DFT results

- Na2Y8Au9 in I4/mmm: r²SCAN+rVV10 formation energy from the elements -0.79 eV/atom
- defect chalcopyrite cadmium thiogallate in I-4: HSE06 electronic band gap at the HSE06 level 3.30 eV; vs lab value: band gap = 3.44 eV
- LiPt7 in Fm-3m: PBE formation energy from the elements -0.25 eV/atom
- Ni2SnTb2 in Immm: r²SCAN (remark: 4f moments left out) total magnetic moment per atom 0.00 μ_B/atom
- LiBiOCl2 in P4/nmm: HSE06 computed band-gap energy 3.71 eV
- Th3P4-type hafnium(IV) nitride(321) surface: r²SCAN surface energy σ 2.10 J/m²
- Au2GaZr(110) surface in Fm-3m: r²SCAN surface energy σ 1.00 J/m²
- sodium hexafluorotantalate in R-3: r²SCAN computed band-gap energy 7.24 eV